Formula; Space group; Case; Theory; Remark; Result; observed
Pb2SSe; R-3m; (11-20) surface, 4.3 Å film; PET-MAD-S 1.6 (machine-learned potential); -; surface energy per unit area 0.2 J/m^2; -
orthorhombic ordered ZnSe0.2Te0.8; Imm2; -; Stillinger-Weber (force field); -; average volume per atom 27 Å³/atom; -
HfZr2Se6; R-3; -; PBE+D3(BJ); doubtful: the gap is so narrow that the bands may be crossed or inverted; calculated min. direct gap 0.941 eV; -
cubic AlSb(110) surface; F-43m; 6.6 Å thick; HSE06@PBE; -; conduction band minimum below the vacuum level 4.6 eV; electron affinity 3.65 eV (single crystal, (110) face, photoelectric threshold minus gap)
3R-MoS2; R3m; isolated sheet, 1-layer slab; PBE; -; conduction band minimum below the vacuum level 4.1 eV; MoS2 (P63/mmc): electron affinity 4 eV
tetragonal NaAlGe(100) surface; P4/nmm; 4.2 Å thick; PBE; -; conduction band minimum below the vacuum level 3.1 eV; -
WC-type NbN(11-20) surface; -; 4.4 Å thick; PBEsol; -; surface energy per unit area 3.2 J/m^2; -
orthorhombic La4Se3O4; Amm2; -; HSE06@PBE; -; "calculated largest energy gap near the Fermi level 1.725 eV; calculated highest occupied to lowest unoccupied eigenvalue gap 1.725 eV"; band gap 1.9 eV (powder, diffuse reflectance)
In2AlGaTe4; P3m1; -; PET-OMat-S+D3(BJ) (machine-learned potential); -; "GH 15.04 GPa; VRH Young's modulus 37.99 GPa; highest zone-center phonon frequency of the computed cell 372.2 1/cm; ΔE_mix vs. P-6m2 InGaTe2 and P-6m2 InAlTe2 -5.134 meV atom⁻¹; Poisson's ratio (Hill) 0.263"; -
trigonal MgZnSSe; P3m1; -; RPBE+D3; -; calculated min. direct gap 1.820 eV; -
orthorhombic Ge2SiC; Pmn21; -; PBEsol; -; E_form 0.2 eV atom⁻¹; -
chalcopyrite LiInTe2; I-42d; (110) surface, 13.8 Å film; PBE; -; valence band maximum below the vacuum level 5.6 eV; -
Bi3SbS6; -; neutral S vacancy defect (v_S) (site 3 of 6) in a sheet, 30-atom supercell; PBE0@PBE; -; "calculated largest energy gap near the Fermi level 2.108 eV; calculated highest occupied to lowest unoccupied eigenvalue gap 2.108 eV"; -
trigonal IrPtAl3; P3m1; -; WC; -; electronic DOS in a window of about ±0.2 eV centered on the Fermi energy 0.351 states/eV per atom; -
orthorhombic TaNbMo2Al12; Pmmm; neutral Al vacancy defect (v_Al) (site 2 of 6), 32-atom supercell; r²SCAN; -; "average outward relaxation of the first-neighbor shell around the defect -0.043 Å; maximum displacement of a host atom from its unrelaxed position 0.092 Å"; -
FeBr3; R-3; under -2.4% of biaxial strain in the (0001) plane; LDA; -; calculated largest energy gap near the Fermi level 0.444 eV; -
rhombohedral TiNiSi4(11-20) surface; R-3m; 5.5 Å thick; PET-OMat-S (machine-learned potential); -; surface energy per unit area 1.5 J/m^2; -
hexagonal AgMg3(0001) surface; P63/mmc; 12.2 Å thick; EAM (force field); -; surface energy per unit area 0.5 J/m^2; -
tetragonal KCu4Se3; P4/mmm; neutral N at an interstitial site (N_i), 32-atom host supercell, chemical potentials taken from the elemental phases; r²SCAN; -; defect formation enthalpy ΔHf 2.1 eV; -
trigonal Al3NP2; P3m1; N-site Ge (Ge_N), site fraction 1/4; r2SCAN+D3(BJ); -; "total magnetic moment per cell 1 μ_B; largest local spin magnetic moment μ_spin 0.253 μ_B"; -
monoclinic InGaPAs; Cm; -; PET-OMAD-S (machine-learned potential); -; highest zone-center phonon frequency of the computed cell 311.6 1/cm; -
chalcopyrite AgGaS2; I-42d; (110) surface, 8.2 Å film; PBE; -; valence band maximum below the vacuum level 6.0 eV; -
hexagonal InS; P63/mmc; isolated sheet, N = 2 layers; PET-MAD-S 1.6+D3(BJ) (machine-learned potential); -; cleavage energy 0.3 J/m^2; -
rhombohedral AsI3; R-3; -; LDA (VWN); -; electron effective mass m* 0.45 m_e; -
cubic InN(110) surface; -; 8.8 Å thick; r²SCAN; -; valence band maximum below the vacuum level 5.3 eV; -
tetragonal SrCaTi2O6; I-42m; O-site Cl (Cl_O) (site 2 of 2), x_Cl = 8.33%; PBEsol; doubtful: the moment doesn't fit the electron count, so bands are partly filled on this k-mesh; "total magnetic moment per cell 0.664 μ_B; largest local spin magnetic moment μ_spin 0.169 μ_B"; -
orthorhombic VCoSi(010) surface; Pnma; 8.8 Å thick; PBEsol; -; surface energy per unit area 3.3 J/m^2; -
rhombohedral CrAsBr; R3m; -; optB88-vdW+U; -; largest local spin magnetic moment μ_spin 2.918 μ_B; -
xenotime YPO4; I41/amd; -; r²SCAN; -; calculated min. direct gap 6.789 eV; optical gap 8.55 eV (powder, 7 K, exciton peak in VUV luminescence excitation spectrum)
NiAs-type VP(10-10) surface; P63/mmc; 13.6 Å thick; PBEsol; -; electronic DOS in a window of about ±0.2 eV centered on the Fermi energy 0.852 states/eV per atom; -
CuPt-ordered In0.5Al0.5P(11-20) surface; R3m; 8.1 Å thick; HSE06; -; calculated min. direct gap 2.513 eV; In0.5Al0.5P (alloy, F-43m): smallest direct gap 2.61 eV (film, 6e+17 carriers per cm³, p-type cladding layer in laser structure, photoreflectance)
YAl3N4; Cmmm; -; mBJ; -; calculated band-gap energy 2.7 eV; -